With PET-OMat-S (machine-learned potential), we obtain for Fe5Si3 (Cmmm) a V/N of 11 Å^3/atom. Experiment gives Fe5Si3 (P63/mcm) a volume of 11.58 Å³/atom (diffraction).
With r2SCAN, we obtain for As₂B₂GaSb (Imm2, #44) a V/N of 18 Å^3/atom.
With r2SCAN+rVV10, we obtain for Ba₈Ca (I4/mmm, #139) a V/N of 62 Å^3/atom.
With PET-OMAD-S (machine-learned potential), we obtain for LaLu₄S₁₂Sc₃ (Pm, #6) a V/N of 21 Å^3/atom.
With HSE06, we obtain for Al₂MoNbW₁₂ (C2/m, #12) a V/N of 16 Å^3/atom.
With r2SCAN+rVV10, we obtain for Nb₄Ni₉Ti₂ (Cm, #8) a V/N of 13 Å^3/atom.
Calculations on AgCu₃S₈Sb₄ (Pm, #6) with PBEsol yield a V/N of 21 Å^3/atom.
With vdW-DF3-opt1, we obtain for Ag₂CdInLa (P4/mmm, #123) a V/N of 24 Å^3/atom.
Calculations on WCo2Ni (I4/mmm) with SevenNet-0 (machine-learned potential) yield a V/N of 12 Å^3/atom.
Calculations on L12 Fe3Ga (Pm-3m) with PBEsol yield a V/N of 12 Å^3/atom. When it is measured, the volume is 12.67 Å³/atom (diffraction).
With r2SCAN, we obtain for O₄RuY (P2₁/c, #14) a V/N of 12 Å^3/atom.
Calculations on CrTa₂ (I4/mmm, #139) with PBEsol yield a V/N of 15 Å^3/atom.
With HISS, we obtain for Ag₇Au₂Cu (Pm, #6) a V/N of 17 Å^3/atom.
Calculations on AgAl₆ (R-3m, #166) with PET-MAD-S 1.6 (machine-learned potential) yield a V/N of 16 Å^3/atom.
With HSE06, we obtain for AsCdPSi (Cc, #9) a V/N of 23 Å^3/atom.
Calculations on As₂CuSe (P3m1, #156) with LDA yield a V/N of 20 Å^3/atom.